Simulation summary

With r2SCAN, we obtain for the (001) surface of Cu15Au4Ge [P4/mmm] a surface energy of 1.41 J/m².

Calculations on Ca3Ru2O7 [I4/mmm] with r2SCAN yield an energy of formation of -2.17 eV per atom.

With r2SCAN, we obtain for Nd3SbSe2 [Immm] (remark: 4f moments left out) a net moment of 0.00 μB per atom.

Calculations on CsSb2O4(PO4) [C2/m] with DD-r2SCANH with spin-orbit coupling yield a computed band gap of 6.39 eV.

When VO(PO4) (Pnma) is measured, the volume is 11.87 Å³/atom (diffraction). With r2SCAN, we obtain for alphaII-VO(PO4) a volume of 11.4 Å³ per atom.

Calculations on Ni3Ge2O5(OH)4 [P31m] with r2SCAN+U+rVV10 yield a volume of 10.2 Å³ per atom.

Calculations on Nb substituting for Hf in o-HfO2 [Pca2_1] with the study of a defect in HSE06 (with r2SCAN's lattice and size correction) yield a defect's acceptor level by HSE06, above the valence-band top of 4.20 eV, a defect's deepest level by HSE06, from the nearer band edge of 2.49 eV and a dopant donor level below the conduction-band bottom, by HSE06 of 2.49 eV.

With r2SCAN+U, we obtain for the (010) facet of scandium vanadium oxide Sc2V2O7 [C2/m] (on: cation) (remark: with the H2O split) an adsorption energy of H2O on a metal or metalloid ion of -2.01 eV and an adsorption energy of H2O on a metal or metalloid ion less that of NH3 of -0.55 eV.

With r2SCAN, we obtain for intermetallic MnIr2 [Immm] a volume of 13.8 Å³ per atom.

Calculations on the lithium zinc oxide Li10Zn4O9 [P4_2/nmc] with r2SCAN yield an energy of formation of -1.88 eV per atom.

With r2SCAN+rVV10, we obtain for SrZnPF [P4/nmm] an energy of formation of -2.15 eV per atom.

With r2SCAN, we obtain for the zirconium molybdenum nitride ZrMoN2 [R-3m] a density of 8.10 g/cm³, an energy above competing phases of 220 meV/atom, a cohesive energy of 6.29 eV/atom and a states at Fermi level of 0.50 per eV per atom.

In experiments on YSb (Fm-3m), the density is 5.97 g/cm³ (298 K) and the cohesive energy is 911 kJ/mol, or 4.72 eV per atom (heats of formation). With r2SCAN+rVV10, we obtain for B1 YSb a density of 5.92 g/cm³, a cohesive energy of 4.97 eV/atom and a states at Fermi level of 0.111 per eV per atom.

With HSE06, we obtain for Ag2BeSiSe4 [I-4] a computed least direct gap of 2.44 eV and a computed band gap with spin-orbit coupling of 2.39 eV.

Calculations on the thorium titanium oxide ThTi7O16 [P1] with r2SCANh yield a computed band gap of 3.99 eV.

Calculations on the (102) facet of Cu2SeCl [I-42d] with r2SCAN+rVV10 yield a surface energy of 0.38 J/m².

With r2SCAN, we obtain for the (10-12) surface of Ta3AlC2 [P63/mmc] a work function of 3.82 eV.

With r2SCAN, we obtain for the (10-17) facet of zirconium niobium carbide Zr2Nb2C3 [R-3m] (slab: large) an adsorption energy of F by r2SCAN of -2.624 eV.

Calculations on Ba6Mg7F26 [Immm] with r2SCAN yield a depth of the self-trapped hole's level of 4.66 eV and a hole self-trapping energy of 1.76 eV.

Calculations on the (10-12) facet of ordered Sc1.5In0.5N [P6_3/mmc] with r2SCAN yield a surface energy of 1.50 J/m².

With r2SCAN+rVV10, we obtain for ordered Bi2Te2.5Se0.5 [C2/m] an energy of formation of -0.20 eV per atom.

With r2SCAN, we obtain for ZnGeAsP [Cc] a density of 4.79 g/cm³, an energy above competing phases of 3 meV/atom and a cohesive energy of 3.16 eV/atom.

With r2SCAN, we obtain for the iridium germanide Ir3Ge4 [C2/m] a density of 11.72 g/cm³, an energy above competing phases of 53 meV/atom, a cohesive energy of 5.56 eV/atom and a states at Fermi level of 0.43 per eV per atom.

With r2SCAN, we obtain for SrCu3Sn4O12 [Im-3] a mean linear thermal expansion at 300 K in the full quasi-harmonic approximation by r2SCAN of 6.1 10⁻⁶/K and a share of the positive part of the expansion at 300 K that modes with a negative Grüneisen parameter cancel, by r2SCAN of 0.00 %.